Calculated properties

At the r2SCAN+U level, K5V10O4F17 (Cmmm) shows a cell volume per atom of 13.4 Å3/atom.
At the r²SCAN level, TaCoGe (No. 62) shows a cell volume per atom of 13.8 Å3/atom.
According to r²SCAN, CaYCo$_{10}$ (No. 191) has a cell volume per atom of 13.9 Å3/atom.
According to r2SCAN+rVV10, BaFe$_2$S$_3$ (No. 63) has a cell volume per atom of 21.9 Å3/atom. Measurements on it find a volume of 21.70 Å³/atom (diffraction).
At the r²SCAN level, Mn$_7$Rh$_3$ (No. 65) shows a cell volume per atom of 14.0 Å3/atom.
According to GGA-PBE, Ce$_3$InP (No. 221) has a cell volume per atom of 31.2 Å3/atom.
At the GGA-PBE level, LaZnSn (No. 194) shows a cell volume per atom of 26.6 Å3/atom.
According to r²SCAN, Be$_4$(BO$_4$)(PO$_4$) (No. 82) has a cell volume per atom of 7.5 Å3/atom.
According to r²SCAN, SrSi4As2 (Cmmm) has a cell volume per atom of 22.5 Å3/atom.
At the r2SCAN+D4 level, ditellurium chloride (No. 2) (spin polarisation off) shows a cell volume per atom of 33.9 Å3/atom.
At the r²SCAN level, Li5Ag5Cu2Se6 (C2) shows a cell volume per atom of 19.1 Å3/atom.
According to GGA-PBE, CrHS2 (I41md) has a cell volume per atom of 16.4 Å3/atom.
According to r2SCAN+rVV10, Rb2ScInCl6 (Fm-3m) has a cell volume per atom of 31.8 Å3/atom.
At the GGA-PBEsol level, MnPtO$_4$ (No. 109) shows a cell volume per atom of 9.9 Å3/atom.
At the r2SCAN+rVV10 level, CsCl-type TiBe shows a cell volume per atom of 12.5 Å3/atom.
According to r²SCAN, diphosphorus triselenide (No. 199) has a cell volume per atom of 43.6 Å3/atom.
At the r2SCAN+rVV10 level, OsSBr9 (R3) shows a cell volume per atom of 33.8 Å3/atom.
At the r²SCAN level, Na$_2$PdH$_4$ (No. 139) shows a cell volume per atom of 12.9 Å3/atom.
According to GGA-PBE, Zr3OsPt2Sn3 (P-62m) has a cell volume per atom of 20.0 Å3/atom.
At the GGA-PBE level, IrCuB (No. 43) shows a cell volume per atom of 11.9 Å3/atom. In experiments on it, the volume is 11.74 Å³/atom (diffraction).
At the r²SCAN level, lithium calcium borate (No. 2) shows a cell volume per atom of 11.1 Å3/atom. Experiment gives LiCaBO3 (Pbca) a volume of 10.30 Å³/atom (diffraction).
According to r2SCAN+rVV10, S$_8$I (No. 2) has a cell volume per atom of 28.6 Å3/atom.
According to r²SCAN, YBeScO$_4$ (No. 62) has a cell volume per atom of 12.0 Å3/atom.
According to GGA-PBE, MoFe$_4$Si$_3$ (No. 229) has a cell volume per atom of 11.4 Å3/atom.